Calculated properties

With HSE06, we obtain for I substituting for S in Cu2ZnSiS2Se2 (space group C2) (1 in 8) a calculated maximum gap around the Fermi energy of 0.806 eV, a calculated ε(lowest unoccupied) − ε(highest occupied) of 0.620 eV, a M_tot per cell of 1 μ_B and a maximum local spin moment of 0.240 μ_B.
With HSE06, we obtain for an In_Sn center (6-fold site) in Sn2GeSi3N8 (space group R3m, #160) (1 out of 4) a calculated maximum gap around the Fermi energy of 2.001 eV, a calculated ε(lowest unoccupied) − ε(highest occupied) of 0.000 eV, a M_tot per cell of 1 μ_B and a maximum local spin moment of 0.163 μ_B.
With DD-r2SCANH, we obtain for a Se_Pb⁰ center in HPbSeBr (space group C2/m, #12) (supercell size: 24 atoms) a calculated maximum gap around the Fermi energy of 2.769 eV and a calculated ε(lowest unoccupied) − ε(highest occupied) of 2.769 eV.
Calculations on Zn substituting for Te (4-fold site) in Ga2Te5 (space group I4/m) (1 in 20) with HSE06 yield a calculated maximum gap around the Fermi energy of 1.563 eV and a calculated ε(lowest unoccupied) − ε(highest occupied) of 1.563 eV. In experiments on Ga2Te5 (I4/m), the smallest direct gap is 1.36 eV (film, optical absorption corrected for scattering).
With optB88-vdW, we obtain for Cd substituting for Al in MgAl2O4 (space group Cmcm) (1 in 20) a calculated maximum gap around the Fermi energy of 4.783 eV and a calculated ε(lowest unoccupied) − ε(highest occupied) of 0.251 eV.
Calculations on a Ge_Al center in Sc2VAlO6 (space group R3, #146) (1 out of 4) with r²SCAN yield a calculated maximum gap around the Fermi energy of 1.144 eV and a calculated ε(lowest unoccupied) − ε(highest occupied) of 0.032 eV.
Calculations on N substituting for As (site 3 of 8) in In5Al3As8 (space group R3m) (1 in 24) with r2SCAN+D3(BJ) yield a calculated maximum gap around the Fermi energy of 0.241 eV and a calculated ε(lowest unoccupied) − ε(highest occupied) of 0.241 eV.
With PBEsol+U, we obtain for YBiV2O8 (space group I-4m2) a calculated maximum gap around the Fermi energy of 3.101 eV and a calculated ε(lowest unoccupied) − ε(highest occupied) of 3.101 eV. Measurements on Bi0.5Y0.5VO4 (alloy, I41/amd) find a band gap of 2.7 eV (diffuse reflectance onset).
Calculations on a neutral Rb vacancy in CsRbK2OI2 (space group I4mm) (35-atom cell) with r²SCAN yield a calculated maximum gap around the Fermi energy of 2.052 eV and a calculated ε(lowest unoccupied) − ε(highest occupied) of 0.000 eV.
With HSE06, we obtain for a Si_Ga center in GaBPAs (space group R3m, #160) (-1.2% biaxial strain in the (0001) plane (indexed on the ordered cell), 1 in 7) a calculated maximum gap around the Fermi energy of 1.157 eV and a calculated ε(lowest unoccupied) − ε(highest occupied) of 0.000 eV.
Calculations on an O_i⁰ center in CdZn5O6 (space group C2/m, #12) (supercell size: 24 atoms) with DSH yield a calculated maximum gap around the Fermi energy of 2.759 eV and a calculated ε(lowest unoccupied) − ε(highest occupied) of 2.759 eV.
With SOGGA11, we obtain for a Lu_Sr center in SrCaZnP2 (space group Cmc2_1, #36) (1 out of 6) a calculated maximum gap around the Fermi energy of 0.977 eV and a calculated ε(lowest unoccupied) − ε(highest occupied) of 0.000 eV.
With r²SCAN, we obtain for a Cd_In center (site 2 of 3) in ZnIn3AsSe4 (space group P1, #1) (1 out of 12) a calculated maximum gap around the Fermi energy of 1.251 eV and a calculated ε(lowest unoccupied) − ε(highest occupied) of 0.000 eV.
Calculations on a Ge_B center in Ga2AlBN4 (space group P-42m, #111) (1 out of 4) with HSE06 (remark: doubtful: the cell isn't fully relaxed) yield a calculated maximum gap around the Fermi energy of 3.795 eV and a calculated ε(lowest unoccupied) − ε(highest occupied) of 0.000 eV.
With HSE06, we obtain for a Te_I center in MgH4O2I2 (space group C2/m, #12) (1 out of 6) a calculated maximum gap around the Fermi energy of 2.511 eV, a calculated ε(lowest unoccupied) − ε(highest occupied) of 1.195 eV, a M_tot per cell of 1 μ_B and a maximum local spin moment of 0.401 μ_B.
With HSE06, we obtain for KHg2AlS4 (space group I222) a calculated maximum gap around the Fermi energy of 2.629 eV and a calculated ε(lowest unoccupied) − ε(highest occupied) of 2.629 eV.
With r²SCAN, we obtain for In2AlBP4 (space group Amm2, #38) a calculated maximum gap around the Fermi energy of 0.547 eV and a calculated ε(lowest unoccupied) − ε(highest occupied) of 0.547 eV.
Calculations on a Cd_In center (site 3 of 3) in ordered In0.5Al0.5P (space group Pm, #6) (1 out of 6) with r2SCAN+rVV10 yield a calculated maximum gap around the Fermi energy of 1.650 eV and a calculated ε(lowest unoccupied) − ε(highest occupied) of 0.000 eV. In experiments on In0.5Al0.5P (alloy, F-43m), the smallest direct gap is 2.69 eV (film, 5 K).
Calculations on a V_Se⁰ center (5-fold site) in SrCuBiSe3 (space group P-1, #2) (supercell size: 36 atoms) with PBEsol yield a calculated maximum gap around the Fermi energy of 0.625 eV and a calculated ε(lowest unoccupied) − ε(highest occupied) of 0.625 eV.
Calculations on Nb substituting for Sn in AgInSnTe4 (space group I-4) (1 in 5) with B3PW91 yield a calculated maximum gap around the Fermi energy of 1.331 eV, a calculated ε(lowest unoccupied) − ε(highest occupied) of 1.331 eV, a M_tot per cell of 1 μ_B and a maximum local spin moment of 0.756 μ_B.
With LDA, we obtain for a P_S center in Ag2MnGeS4 (space group I-4, #82) (1 out of 16) a calculated maximum gap around the Fermi energy of 0.372 eV and a calculated ε(lowest unoccupied) − ε(highest occupied) of 0.019 eV.
With HSE06, we obtain for a Hg_Al center (site 1 of 3) in InGa4Al3As8 (space group Pm, #6) (1 out of 6) a calculated maximum gap around the Fermi energy of 0.849 eV and a calculated ε(lowest unoccupied) − ε(highest occupied) of 0.000 eV.
With DD-r2SCANH, we obtain for alpha-manganese(II) molybdate (remark: not the ground state) a calculated maximum gap around the Fermi energy of 3.667 eV, a calculated ε(lowest unoccupied) − ε(highest occupied) of 3.667 eV and a maximum local spin moment of 4.364 μ_B.
With LAK, we obtain for thortveitite-type scandium digermanate (space group C2/m, #12) a calculated maximum gap around the Fermi energy of 5.267 eV and a calculated ε(lowest unoccupied) − ε(highest occupied) of 5.267 eV.
Calculations on H substituting for O (next to 4 La) in La2Zr2O7 (space group Fd-3m) (1 in 28) with HSEsol yield a calculated maximum gap around the Fermi energy of 3.515 eV, a calculated ε(lowest unoccupied) − ε(highest occupied) of 1.398 eV, a M_tot per cell of 1 μ_B and a maximum local spin moment of 0.062 μ_B.
With HSE06, we obtain for NaLaC2O6 (space group Pmc2_1, #26) a calculated maximum gap around the Fermi energy of 6.594 eV and a calculated ε(lowest unoccupied) − ε(highest occupied) of 6.594 eV.
With GW (G0W0 from HSE06), we obtain for Sn3Ge5SeTe7 (space group P1, #1) (remark: doubtful) a calculated maximum gap around the Fermi energy of 0.294 eV and a calculated ε(lowest unoccupied) − ε(highest occupied) of 0.294 eV.
Calculations on a V_As⁰ center in Fr2GeAs2 (space group C2/c, #15) (supercell size: 30 atoms) with HSE06 (remark: doubtful) yield a calculated maximum gap around the Fermi energy of 0.588 eV.
Calculations on NbOCl2Br (space group C2) with DD-r2SCANH yield a calculated maximum gap around the Fermi energy of 4.318 eV and a calculated ε(lowest unoccupied) − ε(highest occupied) of 4.318 eV.
Calculations on a Sb_Si center in Zr2Ge3SiN8 (space group R3m, #160) (1 out of 4) with PBEsol yield a calculated maximum gap around the Fermi energy of 0.426 eV and a calculated ε(lowest unoccupied) − ε(highest occupied) of 0.000 eV.
Calculations on a Zn_In center (site 2 of 3) in ScIn3Ga4N8 (space group Pm, #6) (1 out of 6) with HSE06 yield a calculated maximum gap around the Fermi energy of 1.680 eV and a calculated ε(lowest unoccupied) − ε(highest occupied) of 0.000 eV.
With HSE06, we obtain for a V_Cu⁰ center in CuGaW2O8 (space group C2/c, #15) (supercell size: 48 atoms) a calculated maximum gap around the Fermi energy of 1.272 eV, a calculated ε(lowest unoccupied) − ε(highest occupied) of 0.346 eV, a M_tot per cell of 1 μ_B and a maximum local spin moment of 0.751 μ_B.